Calculated properties

| Crystal | Space group | System | measured | Method | Atomic volume [Å^3/atom] |
|---|---|---|---|---|---|
| 3R-MoSe2 | - | +1% biaxial strain in the (0001) plane | - | PBE+D3(BJ) | 20 |
| rutile SnO2 | P42/mnm | - | volume = 11.97 Å³/atom (diffraction) | PBE | 13 |
| In2AlAsSb2 | P3m1 | - | - | PBEsol | 31 |
| chalcopyrite MgSnAs2 | - | - | - | r²SCAN | 28 |
| K4ZnP2 | C2221 | +3% biaxial strain in the (001) plane | unstrained K4ZnP2 (R-3m): volume = 34.53 Å³/atom (diffraction) | PET-OMAD-S+D3(BJ) (machine-learned potential) | 30 |
| LaYAl2O6 | Fm-3m | - | - | PBE | 11 |
| PbZnS2 | I4/mcm | - | - | PET-OMAD-S (machine-learned potential) | 20 |
| Hf2VN3 | P-3m1 | +1.2% biaxial strain in the (11-20) plane | - | r²SCAN | 11 |
| HfTiB2 | Pmc21 | -3% biaxial strain in the (001) plane | - | PET-OMat-S (machine-learned potential) | 11 |
| Ge3STe2 | I4/mmm | - | - | MACE-MPA-0 (machine-learned potential) | 25 |
| orthorhombic Ni2Si | - | - | volume = 10.92 Å³/atom (diffraction) | PET-OMat-S (machine-learned potential) | 11 |
| Ti2PtSe2Te4 | P3m1 | -1.5% uniaxial strain along [11-20] | - | rev-vdW-DF2 | 25 |
| GaAlAs2 | P3m1 | -2.4% biaxial strain in the (0001) plane | - | PBE | 23 |
| marcasite FeS2 | - | -1% biaxial strain in the (001) plane | unstrained FeS2 (Pnnm): volume = 13.61 Å³/atom (diffraction) | PET-MAD-S 1.6 (machine-learned potential) | 13 |
| TlPbI2Br | Pmmm | - | - | MACE-MPA-0 (machine-learned potential) | 45 |
| WMoN2 | P63/mmc | +0.8% biaxial strain in the (0001) plane | - | PBE | 10 |
| NaRb3H4 | Pmmm | +1% uniaxial strain along [010] | - | CHGNet 0.3.0 (machine-learned potential) | 24 |
| AlBP2 | R3m | - | - | PBE | 16 |
| BAs | Fmm2 | - | BAs (F-43m): volume = 13.63 Å³/atom (diffraction) | GFN1-xTB (tight binding) | 18 |
| Bi2ScAlO6 | P4/mmm | - | - | vdW-DF-cx | 12 |
| rhombohedral CrBr3 | - | - | volume = 25.74 Å³/atom (diffraction) | LDA | 25 |
| HfSi3C2Ge2 | Pm | - | - | PBEsol | 16 |
| SbB3P4 | R3m | at 3 GPa | - | PBE | 14 |
| TaNbN2 | P3m1 | - | - | PET-OMat-S (machine-learned potential) | 13 |
| BiScO3 | P4mm | - | BiScO3 (C2): volume = 13.73 Å³/atom (diffraction) | CHGNet 0.3.0 (machine-learned potential) | 15 |
| LiNbO3 | C2/c | - | LiNbO3 (R3c): volume = 10.63 Å³/atom (293 K, diffraction) | MACE-MPA-0 (machine-learned potential) | 13 |
| ZrCo6Ge6 | P6/mmm | - | volume = 13.32 Å³/atom (diffraction) | PBE | 13 |
| ScSbSeTe2 | P21/m | -4.5% biaxial strain in the (001) plane | - | PBE+D3(BJ) | 27 |
| fluorite-type AuGa2 | - | - | volume = 18.57 Å³/atom (diffraction) | PBEsol | 19 |
| PbTiO2S | P4/mmm | at 5 GPa | - | PET-OMat-S (machine-learned potential) | 15 |
| Al | Fm-3m | - | volume = 16.60 Å³/atom (diffraction) | LDA | 16 |
| TiTaSi4 | Amm2 | - | - | PBEsol | 14 |